DFT results

GGA-PBEsol predicts that O3SSr (P2_1/m) has a formation energy from the elements of -2.3 eV per atom. In the lab, O3SSr (phase not stated) shows a formation enthalpy of -1177 kJ/mol (298 K). r2SCAN+rVV10 predicts that WMo3Te8 (Pm) (+2% biaxial strain in the (001) plane, other dimensions held) has a density of states within about 0.4 eV of the Fermi energy of 0.322 states/eV per atom. GGA-PBE predicts that Y10Ge3Si3 (P-62m) (-0.75% uniaxial strain along [0001]) has a volume per atom of 25 Å³/atom. PET-OMAD-S (machine-learned potential) predicts that Ca2SrP2O8 (R-3m) (+1.2% uniaxial strain along [0001]) has a volume per atom of 12 Å³/atom. WC gives Sc2AlP3 (P-6m2) (at 10 GPa) a density of states within about 0.2 eV of the Fermi energy of 0.196 states/eV per atom. GGA-PBEsol predicts that the tungsten niobium carbide WNbC (R3m) has a product of resistivity and electron mean free path in the ab plane of 7.989 10⁻¹⁶ Ω m² and a c-axis resistivity–mean free path product of 8.263 10⁻¹⁶ Ω m². PET-OMat-S (machine-learned potential) predicts that TaNb7N8 (Fmm2) has a formation energy from the elements of -1.2 eV per atom. GGA-PBE predicts that the nickel germanide Ni2Ge (P6_3/mmc) has a formation energy from the elements of -0.3 eV per atom. As measured, Ni2Ge (Pnma) has a formation enthalpy of -110.1 kJ/mol. PET-OMAD-S (machine-learned potential) predicts that the tungsten carbide W2C (Pnnm) has a relative energy E_rel (reference: P-31m structure) of -5.65 meV/atom. MACE-MPA-0 (machine-learned potential) gives the magnesium cadmium oxide MgCd7O8 (Pm) a volume per atom of 16 Å³/atom. LAK gives cubic double perovskite MoO6Sr2Zn a computed E_gap of 2.6 eV. Experiment gives MoO6Sr2Zn (I4/m) a band gap of 2.7 eV (powder, diffuse reflectance). MS2 predicts that Sc2InP3 (P-6m2) has a computed E_gap of 0.0 eV. r²SCAN predicts that SnSiO4 (P2) has a volume per atom of 17 Å³/atom. HSE06@PBE predicts that N4Si2Zr (R3m) (+1.2% biaxial strain in the (0001) plane) has a computed lowest direct bandgap of 3.340 eV. GGA-PBE gives MnP-type FeP (Pnma) a formation energy from the elements of -0.6 eV per atom. Measurements on FeP (Pnma) find a formation enthalpy of -28 kcal/mol, or -0.607 eV/atom (298 K). GFN1-xTB (tight binding) predicts that Ge5Sn (I-4m2) (+0.75% uniaxial strain along [001]) has an E(ε) − E(0) of 0.258 meV/atom and a uniaxial stress (tension positive) of 0.451 GPa. mBJ predicts that BiFeLaO6Sc (R3) has a net magnetization of 0.5 μB per atom. PBE+rVV10L gives ZrVMnOs intermetallic (F-43m) (remark: doubtful) a density of states within about 0.2 eV of the Fermi energy of 0.305 states/eV per atom. r²SCAN gives AgCu4Al5 intermetallic (C2/m) (+1.2% uniaxial strain along [010]) an a-axis lattice constant of 12.24 Å, a b lattice parameter of 4.110 Å, a unit-cell parameter c of 7.008 Å, a ρ_calc of 5.681 g/cc, an average nearest-neighbor distance of 2.480 Å and a smallest first-neighbour distance of silver of 2.644 Å. GGA-PBE predicts that CNi3Pb (Pm-3m) has a ρ_calc of 10.62 g/cc, an average nearest-neighbor distance of 2.140 Å, an a-axis lattice constant of 3.953 Å and an average nearest-neighbor distance at the 12-coordinate Pb site of 2.795 Å. GGA-PBE gives monoclinic Mo2O8Zr (C2/c) (-2% uniaxial strain along [100]) an E(ε) − E(0) of 1.287 meV/atom and a uniaxial stress (tension positive) of -1.523 GPa. GGA-PBEsol predicts that cubic perovskite BaNbO3 (Pm-3m) (remark: doubtful) has a density of states within about 0.2 eV of the Fermi energy of 0.243 states/eV per atom. MS2 gives GeHfN2 (P4/mmm) a density of states within about 0.2 eV of the Fermi energy of 0.359 states/eV per atom and a ⟨v_F⟩ of 7.338 10⁵ m/s. PET-OMAD-S (machine-learned potential) predicts that the sodium gold oxide NaAuO (Pnma) (at 8 GPa) has a volume per atom of 13 Å³/atom. HSE gives hexagonal WO3 (P6/mmm) (at 3 GPa) a computed E_gap of 1.7 eV. In the lab, WO3 (hexagonal, P6/mmm) shows an optical gap of 3.17 eV (nanostructure, hydrothermal nanosheet film grown with 20% ethanol, UV-Vis Tauc plot). GGA-PBE predicts that C2SiTi (P6_3mc) (+3% biaxial strain in the (0001) plane) has an E(ε) − E(0) of 24.44 meV/atom and a mean biaxial stress (tension positive) of 10.42 GPa. rigid-ion Morse (force field) predicts that the manganese zirconium titanium oxide Mn2ZrTiO6 (R3) (+2.4% biaxial strain in the (0001) plane) (remark: not the ground state) has a volume per atom of 12 Å³/atom. MACE-MPA-0 (machine-learned potential) gives CaZrTa2O8 (C2) a bulk elastic modulus of 154 GPa. GGA-PBEsol gives AsCuIP (Pmm2) (remark: without LO-TO splitting) an ω_max(Γ) of 300 1/cm. GGA-PBE predicts that Sr2NbGaO6 (Fm-3m) has a volume per atom of 13 Å³/atom. WC gives La2Zn17 intermetallic (R-3m) (remark: doubtful: it includes the strain energy of another functional's geometry) a formation energy from the elements of -0.3 eV per atom. Experiment gives La2Zn17 (R-3m) a formation enthalpy of -473.2 kJ/mol, or -0.2581 eV/atom (powder, 298 K, solution calorimetry in liquid tin). GGA-PBE predicts that the iron bismuth chloride FeBiCl (Pmn2_1) (remark: doubtful: it includes the strain energy of another functional's geometry) has a formation energy from the elements of -0.1 eV per atom.